| Compound | Symmetry | Case | experiment | Theory | Atomic volume [Å3/atom] |
|---|---|---|---|---|---|
| Ta2VMo2 | R-3m | - | - | PET-MAD-S 1.6 (machine-learned potential) | 16.2 |
| TiVSi | P4/nmm | uniaxially strained by +1% along [100] | - | HSE06 hybrid DFT | 14.1 |
| LaScOTe2 | P4/nmm | - | - | MACE-MPA-0 (machine-learned potential) | 26.0 |
| strontium monotelluride | R3m | - | - | PET-MAD-S 1.6 (machine-learned potential) | 37.9 |
| Sc3Sb2S | Immm | - | - | HSE06 hybrid DFT | 22.6 |
| MgCd2S2Se | Imm2 | at p = 3 GPa | - | r²SCAN+rVV10 | 24.1 |
| Fr2Ga2Sb2O | C2/m | - | - | PET-MAD-S 1.6 (machine-learned potential) | 32.2 |
| Rb2Au2SeS | Amm2 | - | - | r2SCAN meta-GGA | 31.6 |
| Ga5P2As2Sb | Imm2 | - | - | r2SCAN meta-GGA | 22.8 |
| TiPtSi | F-43m | - | - | DFT (PBEsol) | 16.6 |
| Ti2TaN3 | I4/mmm | - | - | DFT-LDA | 9.5 |
| CdI2-type silicon(IV) sulfide | - | - | SiS2 (I-42d): volume 21.34 Å³/atom (diffraction) | DFT-LDA | 17.4 |
| MnFeAuAl3 | I4/mmm | - | - | DFT (PBEsol) | 13.2 |
| VNi5 | C2/m | uniaxially strained by +1.5% along [001] | - | MEAM (force field) | 11.7 |
| zinc-blende mercury(II) selenide | - | -3% equibiaxial strain in (111) | unstrained HgSe (F-43m): volume 27.98 Å³/atom (diffraction) | r2SCAN meta-GGA | 28.7 |
| Rb2Li2SeTe | P4mm | - | - | MS-PBEl | 30.8 |
| rhombohedral tetraaluminium tricarbide | - | - | volume 11.42 Å³/atom (diffraction) | PET-MAD-S 1.6 (machine-learned potential) | 11.5 |
| Zn4TeSe3 | P-43m | - | - | DFT (PBEsol) | 23.7 |
| Mg2HgCd3S3Te3 | P31m | - | - | r2SCAN meta-GGA | 29.5 |
| V2PdCu | P4/mmm | - | - | DFT (PBEsol) | 12.9 |
| Ba2ScBiO6 | R-3 | -2% equibiaxial strain in (0001) | - | r2SCAN meta-GGA | 14.4 |
| Ta2SbAsO10 | P-4 | - | - | r2SCAN meta-GGA | 12.8 |
| TaPt | Pmma | uniaxially strained by -2% along [001] | - | HSE06 hybrid DFT | 15.9 |
| TaRu5 | P-62m | - | - | MS0 | 14.1 |